Computed values

Si₄VW [No. 123] | DFT (PBEsol) | volume: 13 Å³ per atom
wurtzite GaN, -0.75% (0001) biaxial strain | PBEsol+D3 | volume: 12 Å³ per atom [experiment: unstrained GaN (P63mc): volume = 11.52 Å³/atom (diffraction)]
calcite-type CO₃Zn | DFT (PBEsol) | volume: 9 Å³ per atom [experiment: volume = 9.39 Å³/atom (diffraction)]
zinc-blende InP [F-43m] | DFT (PBE) | volume: 26 Å³ per atom [experiment: volume = 25.41 Å³/atom (diffraction)]
C₂NbTa [No. 123] | DFT (r2SCAN) | volume: 11 Å³ per atom
LaAg [Pm-3m] | rSCAN | volume: 28 Å³ per atom [experiment: volume = 26.58 Å³/atom (diffraction)]
rock-salt PbSe [Fm-3m], -0.8% biaxial strain in the (001) plane | PBEsol+SOC | volume: 28 Å³ per atom [experiment: unstrained PbSe (Fm-3m): volume = 28.67 Å³/atom (298 K, diffraction)]
zinc blende AsGa | DFT (PBEsol) | volume: 23 Å³ per atom [experiment: volume = 22.59 Å³/atom (diffraction)]
Ga₃Pt [No. 223] | DFT (LDA) | volume: 15 Å³ per atom
antiperovskite Sr3NSb [Pm-3m], at 1 GPa | PET-OMat-S (machine-learned potential) | volume: 28 Å³ per atom
hexagonal-diamond Ge [No. 194] | GFN1-xTB (tight binding) | volume: 24 Å³ per atom [experiment: Ge (Fd-3m): volume = 22.64 Å³/atom (298 K, diffraction)]
Al3P2Sb [I-4m2] | PET-OMat-S (machine-learned potential) | volume: 24 Å³ per atom
HfZrNb2N4 [Cmmm] | DFT (r2SCAN) | volume: 11 Å³ per atom
rutile-type O₂Si | PET-MAD-S 1.6+D3(BJ) (machine-learned potential) | volume: 8 Å³ per atom [experiment: volume = 7.79 Å³/atom (diffraction)]
delafossite AgInO₂ [No. 166], external pressure of 10 GPa | DFT (PBEsol) | volume: 14 Å³ per atom [experiment: AgInO2 (R-3m) at ambient pressure: volume = 14.63 Å³/atom (diffraction)]
half-Heusler CoSbTi [No. 216], -1.2% (001) biaxial strain | WC | volume: 16 Å³ per atom